r²SCAN+rVV10 gives Ag3TeBr [R3, No. 146] a volume of 24.7 Å³/atom. Boltzmann equation in PET-MAD, on a structure that the potential relaxed and DFT didn't gives NaTaW2S6 [P-62m, No. 189] (temperature: 300) a fractional contribution of the wave-like channel to κ_ph at T = 300 K from the BTE using a machine-learning potential (MLP) of 1 %, a four-phonon scattering fraction for heat-carrying phonons at 300 K (BTE, MLIP) of 12 % and a κ-weighted median phonon MFP (MLIP, BTE, 300 K) of 70.3 nm. r²SCAN predicts that Sr3InN [Pm-3m] has a volume of 29.5 Å³/atom. G0W0 with spin-orbit coupling predicts that SrBiO2I [Cmcm, No. 63] has a calculated band gap of 4.40 eV. r²SCAN+D4 gives GeBr2 [R-3m] a DOS effective mass of electrons m_de of 0.55 m_0, a smallest splitting between the lowest and next conduction bands near the conduction band minimum of 1.07 eV, an electron effective mass in the lightest direction of 0.30 m_0, an effective electron mass m_n* in the direction of largest mass of 2.15 m_0, an energy separation to the next conduction band at the CBM of 1.18 eV and a valence-band DOS effective mass of 6.97 m_0. HSE gives caesium hexafluorosilicate (Cs2SiF6) [Fm-3m, No. 225] a calculated minimum direct band gap of 9.07 eV, a mass per unit volume of 3.69 g/cm³ and a formation energy with respect to competing phases of -78 meV/atom. r²SCAN+rVV10 gives rhombohedral BaTiO3 [R3m] a ΔE_f of -3.49 eV/atom. As measured, BaTiO3 (P4mm) has a formation enthalpy of -397.6 kcal/mol, or -3.448 eV/atom (298 K). r²SCAN+rVV10 predicts that SrSbS2Cl [Pnma, No. 62] has a ΔE_f of -1.52 eV/atom. r²SCAN gives La2Yb2Sb3 [I4/mmm, No. 139] a mass per unit volume of 7.16 g/cm³, a formation energy with respect to competing phases of -3 meV/atom, a cohesive energy per atom of 4.11 eV/atom and a N(E_F) of 0.84 per eV per atom. HSE predicts that BaHgS2 [Pmc2_1, No. 26] has a calculated minimum direct band gap of 2.05 eV and a calculated energy gap including spin-orbit interaction of 1.95 eV. r²SCAN gives wolframite indium orthotantalate [P2/c, No. 13] a mass per unit volume of 8.24 g/cm³, a formation energy with respect to competing phases of -58 meV/atom and a cohesive energy per atom of 6.25 eV/atom. HSE predicts that BeCN2 [P1, No. 1] has a calculated minimum direct band gap of 3.33 eV. HSE predicts that vacancy-ordered double perovskite caesium hexachlorogermanate [Fm-3m, No. 225] has a static relative permittivity of 5.8. r²SCAN gives Ca7Mg5Te4O24 [P-4] a ΔE_f of -2.50 eV/atom. r²SCAN predicts that Pd3Hg [I4/mmm, No. 139] has a phonon-limited resistivity at 300 K along the most conductive direction (r2SCAN) of 7.38 micro-ohm cm, a ρ_max/ρ_min over crystal directions in r2SCAN of 1.5, an electron-phonon resistivity at 77 K in the Ziman approximation of 1.57 micro-ohm cm, a r2SCAN phonon-limited TCR at 300 K of 0.35 % per K, a Drude momentum relaxation time at T = 300 K calculated with r²SCAN of 27.8 fs and a plasma energy ħω_p (r2SCAN) of 4.60 eV. HSE predicts that monoclinic lanthanum(III) phosphate has a calculated band gap of 7.49 eV. Experimentally, it has an optical gap of 8.0 eV (host exciton creation energy near 10 K).